First-principles data

DFT (LDA) run on Ca2PBr (No. 187) finished: elastic constant C33 = 132.3 GPa, elastic constant C44 = 19.25 GPa, Poisson's ratio (Hill average) = 0.364
DFT-PBE run on InSrN (No. 131), using the LiSrN cell parameters finished: mean distance to the nearest neighbour = 2.193 Å, mean distance from the In site to its 2 nearest neighbours = 1.966 Å
PET-OMat-S (machine-learned potential) run on rutile-type iridium dioxide, -3% [110] uniaxial strain finished: volume = 10.8 Å³/atom; vs observed: unstrained IrO2 (P42/mnm): volume 10.68 Å³/atom (diffraction)
HSE06@PBE run on Bi4SeTe5, freestanding sheet, uniaxial ε = +2% along the shortest lattice translation finished: theoretical smallest direct gap = 1.658 eV
DFT (LDA) run on yttrium orthotantalate (YTaO4) (No. 115), under an applied pressure of 2.5 GPa finished: volume = 10.8 Å³/atom; vs observed: YTaO4 (P2/c) at ambient pressure: volume 12.21 Å³/atom (diffraction)
DFT-PBE run on cubic tungstic oxide finished: volume = 14.0 Å³/atom; vs observed: WO3 (P21/c): volume 13.24 Å³/atom (diffraction)
TPSS run on Sn2CSi (No. 25) finished: density of states within about 0.2 eV of the Fermi level = 0.309 states/eV per atom, mean Fermi velocity = 7.546 10⁵ m/s
RPBE run on BST 50/50 (BaSrTi2O6) (No. 123), +2.4% [100] uniaxial strain finished: mean electron effective mass = 0.61 m_e
DFT (LDA) run on Cd2Hg2ZnTe5 (No. 160) finished: formation energy = -0.28 eV/atom
DFT-PBEsol run on CdZnSn2O6 (No. 146), +2.25% [0001] uniaxial strain finished: lattice constant a = 5.373 Å, lattice constant c = 14.70 Å, density = 6.930 g/cm³, mean distance to the nearest neighbour = 2.064 Å, shortest distance from Zn to its first shell of neighbours = 2.055 Å, longest distance from Zn to its first shell of neighbours = 2.316 Å
DFT-PBEsol run on Cu2GaAlO4 (C2/m) finished: volume = 10.6 Å³/atom
vdW-DF-cx run on SnGeS4 (No. 164), +2.25% [11-20]/[0001] shear strain finished: hole mass (harmonic mean over directions) = 0.603 m_e, energy relative to the unstrained cell = 0.491 meV/atom, shear stress = 0.330 GPa
DFT-PBE run on Sc5Al2N7 (R-3m), on the lattice of Sc5Ga2N7 finished: mean distance to the nearest neighbour = 2.212 Å, mean distance from the Al site to its 6 nearest neighbours = 2.155 Å
DFT-PBE run on Fe3AgB2 (No. 181) finished: formation energy = -0.02 eV/atom
DFT-r2SCAN run on bixbyite indium sesquioxide (No. 206), -1% (001) biaxial strain finished: energy relative to the unstrained cell = 2.229 meV/atom, mean in-plane stress, positive in tension = -2.528 GPa
DFT-r2SCAN run on Pb4CrV3O13 (No. 160) finished: net magnetic moment = 0.14 μB/atom
DFT-HSE06 run on Sb2Ge2Se2S3 (No. 156) finished: theoretical band gap = 0.54 eV
DFT-PBE run on La2O2Sb2Se3S, freestanding sheet (remark: doubtful: the gap is so narrow that the bands may be crossed or inverted) finished: theoretical band gap = 0.03 eV
DFT (LDA) run on CdSn2ZnO4 (No. 25), under an applied pressure of 6 GPa finished: density of states within about 0.2 eV of the Fermi level = 0.120 states/eV per atom
DFT-r2SCAN run on hexagonal close-packed nickel finished: density of states within about 0.2 eV of the Fermi level = 1.496 states/eV per atom, mean Fermi velocity = 2.604 10⁵ m/s, spin polarisation near the Fermi level = -80.68 %, largest spin moment on one atom = 0.696 μB; vs observed: Ni (Fm-3m): ordered moment 0.62 μB (for Ni, neutron scattering)
PET-OMat-S (machine-learned potential) run on TlCl (Pm-3m) finished: volume = 29.6 Å³/atom; vs observed: volume 29.68 Å³/atom (diffraction)
DFT-PBEsol run on NaCuSe (P4/nmm) (remark: without LO-TO splitting) finished: highest zone-center phonon frequency = 188 cm-1
rSCAN run on Ti2Mo2CN (No. 65) (remark: doubtful: it includes the strain energy of another functional's geometry) finished: formation energy = -0.76 eV/atom
optB86b-vdW run on ScSn2BiO6 (No. 44) (remark: doubtful: the gap is so narrow that the bands may be inverted) finished: hole mass (harmonic mean over directions) = 0.930 m_e
DFT-PBEsol run on La3YO6 (No. 156) finished: lattice constant a = 3.844 Å, lattice constant c = 11.94 Å, density = 6.538 g/cm³, mean distance to the nearest neighbour = 2.358 Å
PET-OMAD-S (machine-learned potential) run on InSbS2 (No. 166) finished: volume = 23.6 Å³/atom
MACE-MPA-0 (machine-learned potential) run on Ga6P5As (No. 25) finished: volume = 21.3 Å³/atom
WC run on CoNiGeSi (Pmm2) finished: density of states within about 0.2 eV of the Fermi level = 0.526 states/eV per atom, mean Fermi velocity = 3.126 10⁵ m/s
GFN1-xTB (tight binding) run on zincblende aluminium phosphide (No. 216), +0.75% (001) biaxial strain finished: energy relative to the unstrained cell = 0.763 meV/atom, mean in-plane stress, positive in tension = 0.720 GPa
CHGNet 0.3.0+D3(BJ) (machine-learned potential) run on indium(III) antimonide (InSb) finished: volume = 35.3 Å³/atom; vs observed: volume 33.98 Å³/atom (diffraction)
DFT-PBE run on RbO3Br (No. 160), using the CsO3Br cell parameters finished: mean electron effective mass = 1.04 m_e
MACE-MPA-0+D3(BJ) (machine-learned potential) run on SnPtSe2S2, freestanding sheet, in-plane strain: +1.5%, biaxial (remark: without LO-TO splitting) finished: highest zone-center phonon frequency = 308 cm-1